{"compound": "Ba3SnS4", "space_group": "Pmm2", "method": "GAM", "volume per atom [Å3/atom]": 33}
{"compound": "TiCo4Ir", "space_group": "F-43m", "method": "r2SCAN", "remark": "doubtful", "magnetic moment [Bohr magnetons per atom]": 1.2}
{"compound": "Ta4ReTe10", "space_group": "Cm", "method": "r2SCAN+rVV10", "avg. NN distance at the Te site (3 neighbors) [Å]": 2.772}
{"compound": "CuNiO2", "space_group": "I4122", "system": "(100) plane strained biaxially by +3%", "method": "LDA", "N(E) within ~0.2 eV of E_F [states/eV per atom]": 0.692}
{"compound": "Sc5Hf3C8", "space_group": "R-3m", "system": "with the lattice vectors of Sc5Hf3N8", "method": "PBEsol", "N(E) within ~0.4 eV of E_F [states/eV per atom]": 0.470}
{"compound": "Ca4Ag4Bi3Sb", "space_group": "I4mm", "method": "r2SCAN", "theoretical E_gap [eV]": 0.0}
{"compound": "Rb4SnPb3Br12", "space_group": "I4/m", "method": "r2SCAN", "hole conductivity effective mass (directional harmonic mean) [m0]": 0.232}
{"compound": "La2Ni4CoSi3", "space_group": "P-4m2", "system": "+3.6% shear strain between [100] and [001]", "method": "PBEsol+DMFT", "largest screened d-shell local moment in the paramagnetic phase [μ_B]": 1.444, "largest instantaneous d-shell magnetic moment [μ_B]": 1.798}
{"compound": "CdPb4Se5", "space_group": "I4/mmm", "method": "HSE06", "theoretical E_gap [eV]": 0.8}
{"compound": "PbGa2Se2Te2", "space_group": "Cccm", "method": "r2SCAN", "mean clamped-ion dielectric constant": 10.05, "orientationally averaged refractive index in the long-wavelength limit": 3.171}
{"compound": "CaAuBi", "space_group": "P63mc", "system": "(0001) plane strained biaxially by -1.5%", "method": "r2SCAN", "volume per atom [Å3/atom]": 26, "experiment": "unstrained CaAuBi (F-43m): volume 26.80 Å³/atom (diffraction)"}
{"compound": "simple cubic elemental silicon", "system": "(001) plane strained biaxially by +2.25%", "method": "r2SCAN", "remark": "doubtful: the k-mesh, or the interpolation on it, may be too coarse", "strain energy per atom [meV/atom]": 13.48, "average of the two in-plane principal stresses (tension taken as positive) [GPa]": 5.350}